Computed values

When rocksalt tantalum carbide (-1% axial strain in the [111] direction) is calculated with GGA-PBEsol, the unit-cell parameter a is 4.436 Å, the density is 14.68 g/cc, the average distance from each atom to its closest neighbor is 2.218 Å, the d<sub>min</sub>(Ta–first shell) is 2.218 Å, the first-shell Ta bond distance (max.) is 2.218 Å and the mean strain normal to the load axis is 0.296 %. As measured, unstrained TaC (Fm-3m) has a density of 14.48 g/cm³ (theoretical (fully dense)). As measured, unstrained TaC (cubic, Fm-3m) has a = 4.454 Å.
When monoclinic BiCoTe (No. 10) (-1.2% axial strain in the [100] direction) is calculated with GGA-PBE, the unit-cell parameter a is 5.457 Å, the b-axis lattice constant is 3.873 Å, the unit cell dimension c is 6.436 Å, the density is 9.673 g/cc, the average distance from each atom to its closest neighbor is 2.581 Å and the d<sub>min</sub>(Bi–first shell) is 2.648 Å.
When tetragonal CaNb<sub>2</sub>O<sub>6</sub> (calcium metaniobate) (No. 136) (ε<sub>biax</sub> = -2.4% in the (001) plane) is calculated with r²SCAN, the unit-cell parameter a is 4.755 Å, the unit cell dimension c is 9.732 Å, the density is 4.858 g/cc, the average distance from each atom to its closest neighbor is 1.988 Å, the d<sub>min</sub>(Nb–first shell) is 1.954 Å and the first-shell Nb bond distance (max.) is 2.002 Å. Measurements on CaNb2O6 (fersmite, Pbcn) find a density of 4.79 g/cm³ (natural mineral, about 6 wt% rare-earth oxides and 2 wt% TiO2).
We ran GGA-PBEsol on orthorhombic Ag<sub>2</sub>S (silver sulphide) (No. 63) and found that its unit-cell parameter a is 4.651 Å, its b-axis lattice constant is 6.937 Å, its unit cell dimension c is 7.200 Å, its density is 7.085 g/cc, its average distance from each atom to its closest neighbor is 2.417 Å and its d<sub>min</sub>(Ag–first shell) is 2.391 Å. In the lab, Ag2S (argentite/acanthite) shows a density of 7.3 g/cm³.
We ran GGA-PBEsol on rhombohedral PtRh (No. 166) (ε<sub>biax</sub> = -1.5% in the (10-10) plane) and found that its unit-cell parameter a is 2.747 Å, its unit cell dimension c is 13.11 Å, its density is 17.60 g/cc, its average distance from each atom to its closest neighbor is 2.684 Å, its d<sub>min</sub>(Pt–first shell) is 2.684 Å and its first-shell Pt bond distance (max.) is 2.747 Å.
When Pd4GeSi (P-6) (-0.5% biaxial strain in the (0001) plane) is calculated with GGA-PBEsol, the unit-cell parameter a is 6.530 Å, the unit cell dimension c is 6.977 Å, the density is 10.18 g/cc, the average distance from each atom to its closest neighbor is 2.475 Å, the d<sub>min</sub>(Si–first shell) is 2.427 Å and the first-shell Si bond distance (max.) is 2.571 Å.
When alpha-LFP is calculated with GGA-PBEsol, the unit-cell parameter a is 10.23 Å, the b-axis lattice constant is 5.963 Å, the unit cell dimension c is 4.680 Å, the density is 3.670 g/cc and the average distance from each atom to its closest neighbor is 1.695 Å. When it is measured, a = 10.343, b = 6.018, c = 4.701 Å (olivine (triphylite), 300 K, Pnma setting, powder XRD, on the paper's own axes) and the density is 3.6 g/cm³ (olivine, theoretical density).
We ran r²SCAN on monoclinic SnSi<sub>2</sub>GeO<sub>8</sub> (No. 5) and found that its unit-cell parameter a is 7.113 Å, its b-axis lattice constant is 7.089 Å, its unit cell dimension c is 7.184 Å, its density is 3.443 g/cc, its average distance from each atom to its closest neighbor is 1.660 Å and its angle β between the conventional lattice vectors a and c is 90.11 °.